According to HSE06+D3, Rb2NaLi4SbTe2 (I4/mmm) has an E_form of -1.04 eV atom⁻¹. According to r2SCAN, Zr3Al2 (P42/mnm) has an E_form of -0.44 eV atom⁻¹. In the lab, Zr3Al2 (P42/mnm) shows a formation enthalpy of -245 kJ/mol (tetragonal Al2Zr3 type (tP20), 298 K, solution calorimetry in liquid Al).